Calculated properties

LaY2NC2 in P-3m1, +2% biaxial strain in the (0001) plane by DFT (LDA) → average volume per atom 17 A^3/atom
PtMn3B2 in Fmm2 by r2SCAN+rVV10 → average volume per atom 11 A^3/atom
CsB2NbO6 in #166 by MACE-MPA-0 (machine-learned potential) → average volume per atom 15 A^3/atom; vs measured: CsB2NbO6 (Pmn21): volume = 14.58 Å³/atom (diffraction)
TiO2 in #12 by MS0 → average volume per atom 12 A^3/atom; vs measured: TiO2 (P42/mnm): volume = 10.40 Å³/atom (diffraction)